Q: What does HSE06 hybrid DFT give for Cd2Hg4S3Se3 (Cm) (-2.4% biaxial strain in the (100) plane, other dimensions held)?
A: The theoretical minimum vertical band gap is 0.643 eV.

Q: What does HSE12 give for ordered Hg$_{0.75}$Mg$_{0.25}$S (Amm2) (sheared by +1.2% between the [001] and [010] axes)?
A: The theoretical minimum vertical band gap is 1.459 eV.

Task: estimate the DD-PBE0 result for GaAl$_2$P$_3$ (Cc) (under uniaxial strain of +2% in the [100] direction).
Answer: theoretical minimum vertical band gap 2.573 eV

Task: estimate the HSE06 hybrid DFT result for PbHgSe$_2$ (I$\bar{4}$2d) (same cell size and shape as CdHgSe$_2$).
Answer: theoretical minimum vertical band gap 1.776 eV

Task: estimate the HSE06 hybrid DFT result for Zn$_3$Se$_2$Te (P3m1).
Answer: theoretical minimum vertical band gap 1.460 eV and hole effective mass (harmonic mean over directions) 0.284 m_0

Task: estimate the v2-sregTM result for BiAsTe (Pnma).
Answer: theoretical minimum vertical band gap 0.424 eV

Q: What does WC give for Pb$_4$HgS$_5$ (I4)?
A: The theoretical minimum vertical band gap is 0.934 eV.

Q: What does r2SCAN meta-GGA give for ScAl6GaN8 (P3m1) (+3.6% uniaxial strain along [0001], other dimensions held)?
A: The theoretical minimum vertical band gap is 3.316 eV.

Task: estimate the HSE06 hybrid DFT result for ZnCu2GeS4 (Ama2) (-1% biaxial strain in the (001) plane).
Answer: theoretical minimum vertical band gap 1.688 eV, median photon energy of the optical transitions 6.876 eV, E(ε) − E(0) 1.338 meV atom⁻¹ and ⟨σ$_∥$⟩ (tension positive) -1.069 GPa
Experiment gives unstrained ZnCu2GeS4 (Pmn21) a smallest direct gap of 2.38 eV (300 K, electrolyte electroreflectance).

Task: estimate the DFT-LDA result for HfZr2TiO8 (C222) (+3% biaxial strain in the (010) plane, other dimensions held).
Answer: theoretical minimum vertical band gap 2.737 eV

Task: estimate the evGW0@r2SCAN result for K2TeBrCl5 (I4mm) (+1.2% uniaxial strain along [100]).
Answer: theoretical minimum vertical band gap 4.501 eV

Task: estimate the HSE06@PBE result for ordered Ge$_{0.875}$Si$_{0.125}$ (Cm).
Answer: theoretical minimum vertical band gap 0.839 eV